{"formula": "FeInO2F2", "sg": "I41md", "xc": "r2SCAN", "max. atomic moment [μ_B]": 3.75, "saturation magnetization [T]": 0.00, "magnetic energy difference ΔE = E_other − EFM (lowest-energy other order) [meV per magnetic atom]": -250}
{"formula": "CoNi2Zn", "sg": "Fm-3m", "xc": "r2SCAN", "remark": "the magnetic order is undecided", "max. atomic moment [μ_B]": 2.01, "saturation magnetization [T]": 0.66, "absolute DOS spin polarization at EF [%]": 40, "magnetic energy difference ΔE = E_other − EFM (lowest-energy other order) [meV per magnetic atom]": 3}
{"formula": "Ca4Mg3FeSi8O24", "sg": "P1", "xc": "r2SCAN+U", "remark": "the magnetic order is undecided", "max. atomic moment [μ_B]": 3.45, "saturation magnetization [T]": 0.11, "magnetic energy difference ΔE = E_other − EFM (lowest-energy other order) [meV per magnetic atom]": -1}
{"formula": "YBiIrO5", "sg": "P-1", "xc": "HSE06+D3", "max. atomic moment [μ_B]": 0.36, "saturation magnetization [T]": 0.00}
{"formula": "Cu3O4", "sg": "P2_1/c", "xc": "r2SCAN+U+rVV10", "max. atomic moment [μ_B]": 0.57, "saturation magnetization [T]": 0.00, "magnetic energy difference ΔE = E_other − EFM (lowest-energy other order) [meV per magnetic atom]": -1}
{"formula": "Sr3SnN", "sg": "Pm-3m", "xc": "r2SCAN+rVV10", "remark": "the magnetic order is undecided", "max. atomic moment [μ_B]": 0.21, "saturation magnetization [T]": 0.03, "absolute DOS spin polarization at EF [%]": 36, "magnetic energy difference ΔE = E_other − EFM (lowest-energy other order) [meV per magnetic atom]": 3.7}
{"formula": "ScTi3Fe4Sn4", "sg": "Pm", "xc": "r2SCAN", "max. atomic moment [μ_B]": 2.67, "saturation magnetization [T]": 0.01, "absolute DOS spin polarization at EF [%]": 2, "magnetic energy difference ΔE = E_other − EFM (lowest-energy other order) [meV per magnetic atom]": -74.6}
{"formula": "Fe2(O2)(P2O7)", "sg": "C2/c", "xc": "r2SCAN+U", "max. atomic moment [μ_B]": 3.84, "saturation magnetization [T]": 0.00, "magnetic energy difference ΔE = E_other − EFM (lowest-energy other order) [meV per magnetic atom]": -168}
{"formula": "Ni5SnO4(BO3)2", "sg": "P2_1/c", "xc": "r2SCAN+U", "max. atomic moment [μ_B]": 1.70, "saturation magnetization [T]": 0.00, "magnetic energy difference ΔE = E_other − EFM (lowest-energy other order) [meV per magnetic atom]": -26}
{"formula": "Mn3AlAs3", "sg": "Pnma", "xc": "r2SCAN+rVV10", "max. atomic moment [μ_B]": 4.25, "saturation magnetization [T]": 0.00, "magnetic energy difference ΔE = E_other − EFM (lowest-energy other order) [meV per magnetic atom]": -195}
{"formula": "Ni2InAlO5", "sg": "P-1", "xc": "r2SCAN+U", "max. atomic moment [μ_B]": 1.71, "saturation magnetization [T]": 0.00, "magnetic energy difference ΔE = E_other − EFM (lowest-energy other order) [meV per magnetic atom]": -65}
{"formula": "TiGeMoO6", "sg": "P-1", "xc": "HSE06", "max. atomic moment [μ_B]": 0.52, "saturation magnetization [T]": 0.00}
{"formula": "BeVS3", "sg": "C222_1", "xc": "r2SCAN+rVV10", "max. atomic moment [μ_B]": 1.04, "saturation magnetization [T]": 0.00, "magnetic energy difference ΔE = E_other − EFM (lowest-energy other order) [meV per magnetic atom]": -22}
{"formula": "La2Co2S5", "sg": "Cmc2_1", "xc": "r2SCAN+rVV10", "max. atomic moment [μ_B]": 2.44, "saturation magnetization [T]": 0.00}
{"formula": "MnO", "sg": "I-4m2", "xc": "r2SCAN+U", "max. atomic moment [μ_B]": 3.99, "saturation magnetization [T]": 0.00, "magnetic energy difference ΔE = E_other − EFM (lowest-energy other order) [meV per magnetic atom]": -178, "lab value": "MnO (Fm-3m): ordered moment = 5 μB (for Mn, neutron diffraction)"}
{"formula": "Co20Al3B6", "sg": "Fm-3m", "xc": "PBEsol", "max. atomic moment [μ_B]": 1.12, "saturation magnetization [T]": 0.73, "absolute DOS spin polarization at EF [%]": 55, "magnetic energy difference ΔE = E_other − EFM (lowest-energy other order) [meV per magnetic atom]": 33, "lab value": "ordered moment = 0.6 μB (for Co, thermomagnetic measurement), saturation moment per atom = 0.462 μB (tau (Cr23C6 type), per Co atom, extrapolated to 0 K and infinite field)"}
{"formula": "Gd2MoO5", "sg": "P2/m", "xc": "r2SCAN", "remark": "the magnetic order is undecided", "max. atomic moment [μ_B]": 6.87, "saturation magnetization [T]": 0.00, "magnetic energy difference ΔE = E_other − EFM (lowest-energy other order) [meV per magnetic atom]": -3}
{"formula": "Zr3MoN5", "sg": "Cmcm", "xc": "r2SCAN", "max. atomic moment [μ_B]": 1.17, "saturation magnetization [T]": 0.00, "absolute DOS spin polarization at EF [%]": 0.00, "magnetic energy difference ΔE = E_other − EFM (lowest-energy other order) [meV per magnetic atom]": -173}
{"formula": "Al2VO4", "sg": "I-42d", "xc": "HSE06", "max. atomic moment [μ_B]": 2.10, "saturation magnetization [T]": 0.00, "magnetic energy difference ΔE = E_other − EFM (lowest-energy other order) [meV per magnetic atom]": -328}
{"formula": "Sr2NiRhO6", "sg": "I4/m", "xc": "r2SCAN+U", "max. atomic moment [μ_B]": 1.66, "saturation magnetization [T]": 0.00, "magnetic energy difference ΔE = E_other − EFM (lowest-energy other order) [meV per magnetic atom]": -17}
{"formula": "magnesioferrite (MgFe2O4)", "xc": "r2SCAN", "max. atomic moment [μ_B]": 3.92, "saturation magnetization [T]": 0.00, "magnetic energy difference ΔE = E_other − EFM (lowest-energy other order) [meV per magnetic atom]": -26, "lab value": "ordered moment = 3.89 μB (spinel, for Fe, Fe3+ on tetrahedral A site, 14 mol% Mg on A sites, neutron diffraction), saturation magnetisation = 0.14 T (298 K)"}
{"formula": "Cs2FeVSe4", "sg": "P4_222", "xc": "r2SCAN+rVV10", "remark": "the magnetic order is undecided", "max. atomic moment [μ_B]": 3.25, "saturation magnetization [T]": 0.00, "magnetic energy difference ΔE = E_other − EFM (lowest-energy other order) [meV per magnetic atom]": -1}
{"formula": "CaCrO2", "sg": "P4/mmm", "xc": "r2SCAN+U", "max. atomic moment [μ_B]": 2.74, "saturation magnetization [T]": 0.00, "magnetic energy difference ΔE = E_other − EFM (lowest-energy other order) [meV per magnetic atom]": -373}
{"formula": "LaNiO2", "sg": "C2/m", "xc": "r2SCAN+U", "max. atomic moment [μ_B]": 0.92, "saturation magnetization [T]": 0.00, "magnetic energy difference ΔE = E_other − EFM (lowest-energy other order) [meV per magnetic atom]": -2.7}